Formula  Space group  Case  measured  Method  V/N [Å³ per atom]
intermetallic Li13Al5  P-3m1, no. 164  -  -  PBEsol  16.4
NbTiCN  R3m, no. 160  -  -  PBEsol  10.2
yttrium scandium nitride Y2Sc5N7  Immm, no. 71  -  -  MACE-MPA-0 (machine-learned potential)  12.5
scandium indium nitride ScIn2N3  P3m1, no. 156  -  -  PBEsol  15.1
ordered Cd1.5Zn1.5CTe  Cmm2, no. 35  -  -  PET-OMAD-S (machine-learned potential)  19.5
ordered Cd0.2Mg0.8O  Cm, no. 8  -  -  PET-OMat-S (machine-learned potential)  13.1
MoSi2-type AlAu2  -  at 16 GPa  -  EAM (force field)  15.4
cubic BaZrO3  Pm-3m  at 5 GPa  BaZrO3 (Pm-3m) at ambient pressure: volume = 14.73 Å³/atom (diffraction)  PBE  14.8
ordered CdSe0.5S0.5  P-4m2, no. 115  +1.5% biaxial strain in the (001) plane  -  PBEsol  26.7
hafnium(IV) oxide  Pca21, no. 29  -  HfO2 (P21/c): volume = 11.53 Å³/atom (diffraction)  r2SCAN  11.0
hafnium tungsten oxide HfWO4  Pc, no. 7  -0.75% biaxial strain in the (100) plane  -  PBE  11.6
Ba2LaTaO6  Pmm2  -  -  WC  17.8
copper zinc tin oxide CuZnSn2O6  R3, no. 146  -  -  PBE  11.8
hcp rhenium  P63/mmc, no. 194  -  volume = 14.71 Å³/atom (diffraction)  PBEsol  14.6
Y3Sc2InAs6  P3m1  -  -  PBEsol  22.3
lunar caustic  R3m, no. 160  -  AgNO3 (Pbca): volume = 12.97 Å³/atom (diffraction)  r2SCAN  12.1
Hf3SSe5  R3, no. 146  -0.5% biaxial strain in the (0001) plane  -  optB88-vdW  25.0
scandium gallium aluminum oxide ScGa2AlO6  R3, no. 146  +1.5% biaxial strain in the (0001) plane  -  PBE  10.4
Ge7C  R3, no. 146  -  -  GFN1-xTB (tight binding)  19.6
rubidium iron telluride RbFeTe2  C2/c, no. 15  -  -  PET-OMat-S (machine-learned potential)  35.7
NdFeSi  P4/nmm  -3% biaxial strain in the (001) plane  -  MACE-MPA-0 (machine-learned potential)  18.9
3C-carborundum  -  +1% biaxial strain in the (111) plane  unstrained SiC (F-43m): volume = 10.35 Å³/atom (diffraction)  EDIP (force field)  10.5
barium gallium arsenide BaGa2As2  P21/c, no. 14  -  volume = 25.62 Å³/atom (200 K, diffraction)  PET-OMAD-S (machine-learned potential)  25.2
chromium titanium hafnium nitride CrTi2HfN4  Pmmm, no. 47  +2% biaxial strain in the (001) plane  -  MACE-MPA-0 (machine-learned potential)  10.1